Computed values

[r²SCAN+rVV10] Ti2CAs [R-3m]: D(E) averaged from about 0.4 eV below to about 0.4 eV above EF = 0.536 states/eV per atom
[r²SCAN] NbRuNiAl [I-4m2], neutral Al-on-Ni antisite (Al_Ni), 32-atom cell: average outward displacement of the defect's nearest neighbors = 0.033 Å, largest atomic shift in the host crystal = 0.070 Å
[HSE] Lu2Ge2O7 (lutetium digermanate) [C2/m], (110)-oriented surface, 16.1 Å film: calculated VBM–CBM gap = 5.31 eV
[Stillinger-Weber (force field)] Hg3ZnSe4 [I-42m]: c44 = 25.03 GPa, Poisson's ratio (Hill) = 0.332, isotropic aggregate VP = 3.295 km s⁻¹, shear sound speed (polycrystalline) = 1.653 km s⁻¹, Debye temperature from elastic constants = 184.6 K
[GGA-PBEsol] WMnFeAl [F-43m], (110) surface, 10.3 Å film: work function φ = 4.99 eV
[r²SCAN] RhPt2Al3, thin film exposing the (110) face, about 8 Å thick, with Cu for the outermost Al: D(E) averaged from about 0.2 eV below to about 0.2 eV above EF = 0.415 states/eV per atom
[HSE] Ge3Si5 [P-4m2]: calculated largest gap near EF = 1.071 eV, calculated ε(lowest unoccupied) − ε(highest occupied) = 1.071 eV
[HSE] WPt5Zn4 [P4/mmm], (101)-oriented surface, 5.5 Å film (remark: doubtful: it includes the strain energy of another functional's geometry): γ_surf = 1.72 J/m²
[HISS] LaZr2Sn [Cmcm], (001)-oriented surface, 8.8 Å film: D(E) averaged from about 0.2 eV below to about 0.2 eV above EF = 1.047 states/eV per atom
[vdW-DF3-opt1] CaZnGe [P63/mmc], (11-20)-oriented surface, 6.4 Å film: work function φ = 4.22 eV
[DFT-LDA] MgCu5 [P6/mmm], neutral missing Mg atom (V_Mg), 36-atom cell, Cu-rich (remark: doubtful: it includes the strain energy of another functional's geometry): defect formation energy = 3.25 eV
[r²SCAN] monoclinic gallium sesquisulfide, Mn substituting for Ga (Mn_Ga) (site 1 of 2), 1 in 24: ΔE_sub = 0.55 eV
[PET-OMAD-S (machine-learned potential)] Ca2ZnGa7 [P-4m2], neutral missing Ca atom (V_Ca), 30-atom cell, from the pure elements: defect formation energy = 2.47 eV
[r²SCAN+D3(BJ)-ATM] SrCaAg2 [P4/mmm], (110)-oriented surface, 10.6 Å film: work function φ = 2.63 eV
[GGA-PBEsol] Ga5AlN2As4 [P3m1]: unit cell dimension a = 3.746 Å, cell length c = 18.48 Å
[MS-B86bl] MgTiZn [P4/nmm], (001)-oriented surface, 10.3 Å film: work function φ = 3.64 eV
[r²SCAN] Ti3Ni4 [R-3], Zr substituting for Ni (8-fold site), 6.25% Zr: D(E) averaged from about 0.4 eV below to about 0.4 eV above EF = 0.867 states/eV per atom
[MACE-MPA-0 (machine-learned potential)] hexagonal vanadium diboride: average volume per atom = 7.8 A^3/atom [experimental value: volume 7.82 Å³/atom (diffraction)]
[EAM (force field)] PtAu4Ag [Cmc21] (remark: without LO-TO splitting): ω_max(Γ) = 159 cm⁻¹
[r²SCAN+SOC] Hf3S4Te2 [C2/m] (remark: doubtful: it includes the strain energy of another functional's geometry): formation energy from the elements = -1.52 eV per atom
[mTASK] AlSb (aluminium antimonide) [F-43m]: calculated largest gap near EF = 2.347 eV, calculated ε(lowest unoccupied) − ε(highest occupied) = 2.347 eV [experimental value: band gap 1.62 eV (cubic, 298 K)]
[AM05] CuInSn2 [P4/mmm], (110) surface, 11.3 Å film: D(E) averaged from about 0.2 eV below to about 0.2 eV above EF = 0.487 states/eV per atom
[r²SCAN] Pt6Cu5Sb [Immm]: formation energy from the elements = -0.23 eV per atom
[r²SCAN] KBH4 [P42/nmc], (100) surface, 7.0 Å film: γ_surf = 0.26 J/m²